DFT results

compound  space group  system  functional  remark  result  expt.
copper gallium selenide (CuGaSe$_2$)  #156  -  GGA-PBEsol  -  average volume per atom 21.7 Å3/atom  CuGaSe2 (I-42d): volume 21.76 Å³/atom (293 K, diffraction)
Hg1 Mo1 O6 Sr2  #87  -  r²SCAN  doubtful  hole effective mass (harmonic mean over directions) 2.443 m_e  -
Cd1 Cu2 S2 Se2 Si1  #42  at 2 GPa  HSE  without LO-TO splitting  highest optical phonon frequency at Γ 494 cm-1  -
Au1 Mo1 Zr2  #225  +3% biaxial strain in the (001) plane  MS-PBEl  -  average volume per atom 19.5 Å3/atom  -
Ba1 Mg1 O8 S2  #148  -  r²SCAN  -  heat of formation -2.29 eV per atom  -
VCrPt4  Pmmm  -3% uniaxial strain along [010]  r²SCAN  doubtful  magnetization M 0.24 μB/atom  -
titanium orthosilicate (TiSiO$_4$)  #186  -  GGA-PBEsol  -  effective mass of electrons 2.76 m_e  -
Ag1 K1 O2  #15  -  MACE-MPA-0 (machine-learned potential)  -  maximum zone-centre vibrational frequency of the computational cell 527.0 cm-1  -
Bi3 Br4 S4 Sb1  #1  -  DFT-LDA  -  calculated E$_g$^dir 1.554 eV  -
Cl5 Fr2 Nb1 Se1  #107  +3% uniaxial strain along [001]  r²SCAN  -  lowest ω$_{opt}$(Γ) (< 0 if imaginary) 33.55 cm-1; mean clamped-ion dielectric constant 3.175; directionally averaged long-wavelength refractive index 1.782; n$_e$ − n$_o$ 0.083  -
Cu3 Ni1 Zr4  #123  -  GGA-PBEsol  without LO-TO splitting  highest optical phonon frequency at Γ 209 cm-1  -
ordered Bi$_2$AsSe$_{1.5}$S$_{0.5}$  #8  -  BEEF-vdW  -  heat of formation -0.25 eV per atom  -
Br1 H1 I1 Rb1  #6  -  GGA-PBEsol  doubtful  hole effective mass (harmonic mean over directions) 0.678 m_e  -
Ba2TiSnS6  R-3  -  DFT-LDA  -  effective mass of electrons 1.05 m_e  -
Cd1 La3 O1  #221  +2% uniaxial strain along [110]  r²SCAN  -  strain energy 2.992 meV per atom; uniaxial stress (tension positive) 1.799 GPa  -
As1 B3 N2  #119  -2.4% uniaxial strain along [001]  r²SCAN  -  lattice constant a 2.861 Å; c-axis lattice parameter 11.86 Å; D$_{calc}$ 4.633 g/cm³; nearest-neighbor distance averaged over all atoms 1.700 Å; minimum first-shell distance around N 1.651 Å; maximum distance from N to its first-shell neighbors 1.656 Å  -
Au2 Pd2 Sb1 Sn1  #107  -  SOGGA11  -  near-Fermi-level density of states (DOS, window half-width ≈ 0.2 eV) 0.465 states/eV per atom  -
copper indium diselenide (CuInSe$_2$)  #6  at 0.5 GPa  PET-OMAD-S+D3(BJ) (machine-learned potential)  -  average volume per atom 20.7 Å3/atom  CuInSe2 (I-42d) at ambient pressure: volume 24.30 Å³/atom (293 K, diffraction)
Cr1 Ir1 Ta2  #123  at 16 GPa  HSE  -  near-Fermi-level density of states (DOS, window half-width ≈ 0.2 eV) 0.440 states/eV per atom; mean carrier speed at the Fermi energy 4.597 10⁵ m/s  -
ordered Na$_{0.5}$Li$_{0.5}$CoO$_2$  #166  1 + 1 superlattice  GGA-PBEsol  doubtful: two programs disagree under PBEsol  lattice thermal conductivity in the c direction at room temperature 5.427 W/mK  -
MgCd2ZnSe4  Cm  -  r2SCAN+D3(BJ)  -  effective mass of electrons 0.14 m_e  -
InAl2N3  Imm2  -0.5% biaxial strain in the (010) plane  PET-MAD-S 1.6 (machine-learned potential)  -  average volume per atom 11.8 Å3/atom  -
Ag1 Ga1 Pd2  #139  -  HSE03+SOC  -  near-Fermi-level density of states (DOS, window half-width ≈ 0.2 eV) 0.216 states/eV per atom; mean carrier speed at the Fermi energy 11.56 10⁵ m/s  -
Si3 Ti2 V1  #38  at 4 GPa  r²SCAN  -  near-Fermi-level density of states (DOS, window half-width ≈ 0.2 eV) 0.539 states/eV per atom  -